## ordered Si₀.₅Ge₀.₅ (space group P6₃mc), +1% biaxial strain in the (10-10) plane, other dimensions held
PET-MAD-S 1.6 (machine-learned potential) results
remark: without LO-TO splitting
top optical phonon: 402 cm-1
experimental value: Si0.5Ge0.5 (diamond-type random alloy, Fd-3m): highest zone-centre phonon 490 cm⁻¹ (film, 300 K, Raman scattering)

## HfSi (space group Fm-3m)
PBEsol results
remark: without LO-TO splitting
top optical phonon: 351 cm-1

## CsZn₄Bi₃ (space group P4/mmm)
PET-MAD-S 1.6 (machine-learned potential) results
remark: without LO-TO splitting
top optical phonon: 155 cm-1

## KInMo₂O₈ (space group P3̄m1)
HSE06 results
remark: without LO-TO splitting
top optical phonon: 1011 cm-1

## CaPdSiN (space group P4/nmm)
HSE06 results
remark: without LO-TO splitting
top optical phonon: 1027 cm-1

## ZnSc4C2S (space group P-6m2)
PET-OMat-S (machine-learned potential) results
remark: without LO-TO splitting
top optical phonon: 525 cm-1

## ordered AlTlS₀.₅Se₁.₅ (space group P3m1), -3% biaxial strain in the (0001) plane
PBEsol results
remark: without LO-TO splitting
top optical phonon: 404 cm-1

## Mg2PN3 (space group Cmc21), -2% biaxial strain in the (100) plane
PBEsol results
remark: without LO-TO splitting
top optical phonon: 994 cm-1

## ordered CdSn₀.₅Si₀.₅As₂ (space group I4̄)
r2SCAN results
remark: without LO-TO splitting
top optical phonon: 371 cm-1

## rock salt hafnium nitride, +5.4% shear strain between [001] and [110]
HSE06 results
remark: without LO-TO splitting
top optical phonon: 515 cm-1

## Nb₂Fe₃Co (space group R3̄m)
HSE03 results
remark: doubtful; without LO-TO splitting
top optical phonon: 368 cm-1

## InGaPBi (space group P3m1)
PBEsol results
remark: without LO-TO splitting
top optical phonon: 317 cm-1

## SnGe₂O₆ (space group Ima2)
PBEsol results
remark: without LO-TO splitting
top optical phonon: 918 cm-1

## alpha-mercury sulfide
r2SCAN results
remark: without LO-TO splitting
top optical phonon: 344 cm-1
experimental value: highest zone-centre phonon 342 cm⁻¹ (Raman and infrared spectroscopy)

## TaSiCSn (space group R3m)
r2SCAN results
remark: without LO-TO splitting
top optical phonon: 897 cm-1

## In4PBi3 (space group P-43m), on the lattice of In4AsBi3
optB88-vdW results
remark: without LO-TO splitting
top optical phonon: 233 cm-1

## NbWS₄ (space group Amm2)
GFN1-xTB (tight binding) results
remark: doubtful: it relaxed to a cell whose proportions differ from the given one's by over 8%; without LO-TO splitting
top optical phonon: 430 cm-1

## VAu₄ (space group I4/mmm)
PBEsol results
remark: without LO-TO splitting
top optical phonon: 251 cm-1

## ordered Pb₂CdSe₂.₅Te₀.₅ (space group P3̄m1), +1.5% biaxial strain in the (0001) plane, other dimensions held
PET-MAD-S 1.6 (machine-learned potential) results
remark: without LO-TO splitting
top optical phonon: 148 cm-1

## Ba₂SCl₂ (space group P3̄m1)
LDA results
remark: without LO-TO splitting
top optical phonon: 194 cm-1

## ordered In₀.₅Ga₀.₅Ni (space group P4/mmm)
SevenNet-l3i5 (machine-learned potential) results
remark: without LO-TO splitting
top optical phonon: 193 cm-1

## CoIrGe2Si2 (space group R-3m)
PET-OMat-S (machine-learned potential) results
remark: without LO-TO splitting
top optical phonon: 304 cm-1

## Y4C2SSe (space group P-6m2)
PET-OMAD-S (machine-learned potential) results
remark: without LO-TO splitting
top optical phonon: 511 cm-1

## BeCdSe₂ (space group Cm), -1.5% biaxial strain in the (010) plane
r2SCAN results
remark: without LO-TO splitting
top optical phonon: 513 cm-1